Compound & Symmetry & Case & experiment & Theory & Remark & Highest-frequency Γ mode without LO–TO splitting [cm^-1] \\
\hline
3R-MoS2 & - & - & MoS2 (P63/mmc): highest zone-centre phonon = 470 cm⁻¹ (300 K, infrared reflectivity) & PBE+D3(BJ) & without LO-TO splitting & 463 \\
ZrN & P63/mmc & -3% biaxial strain in the (0001) plane & - & PET-OMAD-S (machine-learned potential) & without LO-TO splitting & 630 \\
orthorhombic Si5 Sn1 & Imm2, no. 44 & - & - & vdW-DF-cx & without LO-TO splitting & 501 \\
CaZn2P2 & P-3m1 & - & - & PBE & without LO-TO splitting & 303 \\
CdHg5Te6 & Pm & - & - & Stillinger-Weber (force field) & without LO-TO splitting & 192 \\
zincblende BN & - & [110] axis strained uniaxially by -1.2% & unstrained BN (F-43m): highest zone-centre phonon = 1054 cm⁻¹ & MACE-MPA-0+D3(BJ) (machine-learned potential) & without LO-TO splitting & 1004 \\
half-Heusler ScNiSb & - & - & - & MACE-MPA-0 (machine-learned potential) & without LO-TO splitting & 234 \\
Ni2BiBr & P-4m2 & - & - & PET-OMat-S (machine-learned potential) & without LO-TO splitting & 220 \\